Computed values

Q: What does PBE+D3(BJ) give for Na substituting for K in perovskite KMgF3 [Pm-3m] (1 in 7) (remark: doubtful: it includes the strain energy of another functional's geometry)?
A: The energy of substitution is 0.57 eV.

Task: estimate the LDA result for rock-salt RbF [Fm3̄m].
Answer: V/N 20.4 A^3/atom
Measurements on RbF (Fm-3m) find a volume of 22.43 Å³/atom (diffraction).

Task: estimate the EAM (force field) result for Co₄Ni₃Cu₅ [Pmm2].
Answer: G_VRH 63.38 GPa, Hill Young's modulus E_H 165.8 GPa, isotropic Poisson ratio (VRH) 0.308, isotropic aggregate V_P 5.089 km/s, shear sound speed (polycrystalline) 2.679 km/s and elastic-constant Debye temperature T_D 395.9 K

Q: What does SevenNet-0 (machine-learned potential) give for CuAu-ordered GaAlAs₂ [P4̄m2]?
A: The V/N is 23.6 A^3/atom.

Task: estimate the PBEsol result for the Cd_{Y} defect in zircon-type YVO₄ (with 25% cadmium) (remark: doubtful).
Answer: net spin magnetization integrated over the cell 0.003 Bohr magnetons and largest on-site spin moment 0.001 Bohr magnetons

Q: What does LDA give for MgCdGa₄O₈ [R3m]?
A: The calculated band gap is 1.36 eV.

Task: estimate the PBE result for the (112̄0) surface of TiMoC [P3m1] (6.0 Å thick).
Answer: mean nearest-neighbour (NN) spacing 2.050 angstrom, separation of the film's two opposite outermost atomic planes 4.533 angstrom and minimum atomic pair distance r_min 1.977 angstrom

Task: estimate the PBEsol result for AgGaTe₂ [I4̄2d].
Answer: density ρ 6.023 g/cm3, mean nearest-neighbour (NN) spacing 2.663 angstrom, lattice parameter along the a axis 6.271 angstrom, c-axis length 12.14 angstrom and mean interatomic distance between gallium and its 4 nearest neighbouring atoms 2.638 angstrom
Measurements on it find a density of 6.05 g/cm³ (chalcopyrite, X-ray) and a = 6.29, c = 11.95 Å (experiment).

Q: What does r2SCAN give for Ga substituting for Al (next to 8 Al and 4 Cu) in CuAl3 [C2/m] (1 in 27) (remark: doubtful: it includes the strain energy of another functional's geometry)?
A: The energy of substitution is 0.14 eV.

Q: What does PBE+D3 give for the (010) surface of chalcostibite CuSbS2 [Pnma] (5.7 Å film)?
A: The IP is 4.98 eV.
Experimentally, CuSbS2 (Pnma) has an ionisation energy of 4.98 eV (XPS).

Q: What does PET-OMAD-S+D3(BJ) (machine-learned potential) give for B₄As₃N [P4̄3m]?
A: The shear sound speed (polycrystalline) is 5.066 km/s and the elastic-constant Debye temperature T_D is 743.6 K.

Task: estimate the PBE result for the (010) surface of WIrO4 [Cmmm] (10.0 Å film).
Answer: calculated band gap 0.00 eV

Task: estimate the PBE+D3(BJ) result for a 2D sheet of Hf₃SSe₅ [Cm] (3 layers thick).
Answer: cleavage energy 0.46 J/m²

Task: estimate the PET-MAD-S 1.6 (machine-learned potential) result for ZrTaN₂ [C2/m].
Answer: G_VRH 180.9 GPa, Hill Young's modulus E_H 432.5 GPa, isotropic Poisson ratio (VRH) 0.195, isotropic aggregate V_P 6.567 km/s, shear sound speed (polycrystalline) 4.042 km/s and elastic-constant Debye temperature T_D 592.5 K

Task: estimate the PBE result for the (101̄1) surface of NiAl₄ [R3̄m] (9.8 Å thick).
Answer: electron work function 4.03 eV

Task: estimate the PBE+rVV10L result for Sr₃CdIn₂Al₆Sb₃ [P31m] (remark: doubtful: it includes the strain energy of another functional's geometry).
Answer: formation energy from the elements -0.16 eV/atom